{"formula": "Fe5 O8 Zn1", "sg": "I-4m2, no. 119", "xc": "r2SCAN+U", "volume [A^3/atom]": 10.9}
{"formula": "Ge1 Mg1 O8 P2", "sg": "C2/m, no. 12", "case": "T = 300 K", "xc": "DFT-r2SCAN", "frequency at 50% cumulative lattice thermal conductivity for 100 nm grains [cm^-1]": 131, "frequency at 90% cumulative lattice thermal conductivity for 100 nm grains [cm^-1]": 299}
{"formula": "O6 S1 Y2", "sg": "C2/c, no. 15", "case": "T = 300 K", "xc": "DFT-r2SCAN", "frequency at 50% cumulative lattice thermal conductivity for 100 nm grains [cm^-1]": 104, "frequency at 90% cumulative lattice thermal conductivity for 100 nm grains [cm^-1]": 424}
{"formula": "Al9 Ni2 Sr1", "sg": "P6/mmm, no. 191", "xc": "DFT-r2SCAN", "ħΩ_p [eV]": 4.2, "square root of the mean-square Fermi velocity [×10⁶ m/s]": 0.64, "spin-summed Fermi-level DOS [per eV per atom]": 0.29, "electron–phonon mass-enhancement parameter λ": 0.34, "electron–phonon transport coupling constant λtr": 0.32, "phonon energy at which the cumulative transport electron-phonon coupling reaches half its total [meV]": 23}
{"formula": "Mg2 Ni3 O8", "sg": "C2/m, no. 12", "xc": "r2SCAN+U", "specific heat at constant volume at 298 K [J g⁻¹ K⁻¹]": 0.629}
{"formula": "Ba1 Li2 Mg1 O8 P2", "sg": "P-3, no. 147", "case": "T = 600 K", "xc": "DFT-r2SCAN", "cubic-to-harmonic force ratio in percent at classical thermal displacements": 20, "percentage contribution of four-phonon processes to the scattering of heat-carrying phonons": 17, "percentage contribution of tunneling to thermal conductivity": 32}
{"formula": "PbB2O3F2", "sg": "P31m", "xc": "DFT-r2SCAN", "powder d_eff [pm/V]": 1.81, "maximum SHG coefficient d for parallel pump and harmonic polarizations [pm/V]": 2.27, "Miller coefficient [pm/V]": 0.160}
{"formula": "Mg3SeS2", "sg": "Immm", "case": "at 600 K", "xc": "DFT-r2SCAN", "phonon thermal conductivity (κph) [W/m-K]": 3.0, "lattice thermal conductivity κl in the absence of isotopic disorder [W/m-K]": 3.0, "κL at 100 nm grain size [W/m-K]": 2.1, "lattice thermal diffusivity αL [mm²/s]": 1.4, "isochoric heat capacity per unit volume [MJ/(m³ K)]": 2.18, "heat-capacity-weighted anharmonic phonon linewidth as a percentage of frequency": 5.9}
{"formula": "F6 Ga1 Na3", "sg": "P21/c, no. 14", "xc": "DFT-r2SCAN", "maximum polar-mode LO frequency ωLO [cm^-1]": 565}
{"formula": "forsterite (Mg2SiO4)", "sg": "Pnma", "measured": "static permittivity = 6.5 (forsterite, commercial forsterite ceramic)", "xc": "DFT-r2SCAN", "orientationally averaged static dielectric constant ε(0)": 6.8, "mean polar phonon frequency [meV]": 85, "mean phonon energy [meV]": 58}
{"formula": "O4 Te1 Zn1", "sg": "Pnc2, no. 30", "xc": "DFT-r2SCAN", "ν of the strongest IR band [cm^-1]": 623, "IR intensity of the most intense mode [km/mol]": 694, "total IR intensity [km/mol]": 4291, "maximum polar-mode LO frequency ωLO [cm^-1]": 794}
{"formula": "Cl5 Co1 Tl3", "sg": "I4/mcm, no. 140", "measured": "volume = 28.62 Å³/atom (diffraction)", "xc": "r2SCAN+U+rVV10", "volume [A^3/atom]": 27.2}
{"formula": "LaAcO2Te", "sg": "I4mm", "case": "at 300 K", "xc": "DFT-r2SCAN", "phonon frequency at which cumulative κ_lat reaches 50% of the total [cm^-1]": 58, "phonon frequency at which cumulative κ_lat reaches 90% of the total [cm^-1]": 305}
{"formula": "YAlSe3", "sg": "Ama2", "xc": "r2SCAN and r2SCAN+rVV10", "high-frequency dielectric constant": 5.23, "ionic dielectric constant": 3.76, "refractive index": 2.29, "Δn": 0.285, "normal-incidence reflectivity from ε∞": 0.153, "electronic polarizability [Å³ per formula unit]": 20.1}
{"formula": "In1 Na1 O2", "sg": "R-3m, no. 166", "xc": "DFT-r2SCAN", "low-frequency dielectric constant": 9.7}
{"formula": "Y3Au3Sb4", "sg": "I-43d", "xc": "DFT-r2SCAN", "low-frequency dielectric constant": 30.8}